DFT results

Compound  Symmetry  System  experimental value  Method  Remark  Theoretical energy band gap [eV]
ordered SnSSe₀.₅Te₀.₅  P3m1  (0001) biaxial strain, ε = +1%  -  PBE+D3(BJ)  -  0.0
ordered ZnGe₀.₅Si₀.₅N₂  P2₁  under biaxial strain of +1% in the (001) plane, other dimensions fixed  -  HSE06@PBE  -  4.2
TiHg₂Se₄  I4̄  -  -  DFT (PBEsol)  -  0.5
ScLaO₃  P3m1  at 2 GPa  ScLaO3 (Pnma) at ambient pressure: band gap = 6.0 eV (onset of optical conductivity)  GW (G0W0@PBE)  -  5.4
LaAgOS  P3m1  -1.6% biaxial strain in the (0001) plane  -  DFT (PBEsol)  -  0.0
Tl2TeCl6  Fm-3m  -  -  HSE06@PBE  -  3.0
GeSi₂N₄  Pm  at 20 GPa  -  rev-vdW-DF2  -  4.1
ordered CdS₀.₁₂₅Se₀.₈₇₅  Pm  [100]–[001] shear strain: +2.25%  -  HSE06@PBE  -  1.5
anatase-type SnO2  I41/amd  +1% uniaxial strain along [001]  unstrained SnO2 (tetragonal): band gap = 3.6 eV (bulk value)  PBE+D3  -  1.5
tetragonal CrB  I41/amd  -1% uniaxial strain along [100]  unstrained CrB (orthorhombic, Bf type, Cmcm): band gap = 0 eV (metallic, no gap)  DFT (PBE)  -  0.0
Bi₃Sr₄  I4̄3d  [110]–[001] shear strain: +3.6%  -  DFT (PBE)  -  0.0
ZrPbO₃  Amm2  (100) biaxial strain, ε = +3%  -  DFT (r2SCAN)  -  3.1
Sn₂AgPt  P3̄m1  -  -  DFT (r2SCAN)  -  0.0
Ga₃As₂Sb  I4̄m2  -  -  DFT-LDA  doubtful: so small a gap may close between the k-points  0.1
CdSnO3  R32  +3% biaxial strain in the (11-20) plane  unstrained CdSnO3 (perovskite): band gap = 3.0 eV  PBE0@PBE  -  2.4
Cu₇AgO₄  C2/m  (001) biaxial strain, ε = +1.5%  -  DFT (PBE)  -  0.5